{"formula": "MnPtGe", "sg": "Pnma", "xc": "r²SCAN", "magnetic moment [Bohr magnetons per atom]": 0.0, "lab value": "MnPtGe (P-62c): saturation moment per atom = 1.1 μB (powder, 1.8 K, SQUID magnetometry)"}
{"formula": "Ba2RuH6", "sg": "Fm-3m", "xc": "r2SCAN+rVV10", "magnetic moment [Bohr magnetons per atom]": 0.0}
{"formula": "rhombohedral BiAlO3", "sg": "R3c", "xc": "HSE", "magnetic moment [Bohr magnetons per atom]": 0.0}
{"formula": "Ni7Cd2B7", "sg": "Imma", "xc": "r²SCAN", "magnetic moment [Bohr magnetons per atom]": 0.0}
{"formula": "K3SbO4", "sg": "P2/c", "xc": "r²SCAN", "magnetic moment [Bohr magnetons per atom]": 0.0}
{"formula": "hexagonal NiSe", "sg": "P63/mmc", "xc": "r²SCAN", "magnetic moment [Bohr magnetons per atom]": 0.0}
{"formula": "Ba5Ta2O10", "sg": "C2", "xc": "r²SCAN", "magnetic moment [Bohr magnetons per atom]": 0.0}
{"formula": "La2Rh2Br", "sg": "P63/mmc", "xc": "r2SCAN+rVV10", "magnetic moment [Bohr magnetons per atom]": 0.0}
{"formula": "CdSnO3", "sg": "Pnma", "xc": "r²SCAN", "magnetic moment [Bohr magnetons per atom]": 0.0}
{"formula": "Ra3Rh4Pb4", "sg": "I4/mmm", "xc": "GGA-PBE", "magnetic moment [Bohr magnetons per atom]": 0.0}
{"formula": "Li2HfI6", "sg": "R-3", "xc": "r2SCAN+rVV10", "magnetic moment [Bohr magnetons per atom]": 0.0}
{"formula": "TiOCl2", "sg": "Imm2", "xc": "r2SCAN+rVV10", "magnetic moment [Bohr magnetons per atom]": 0.0}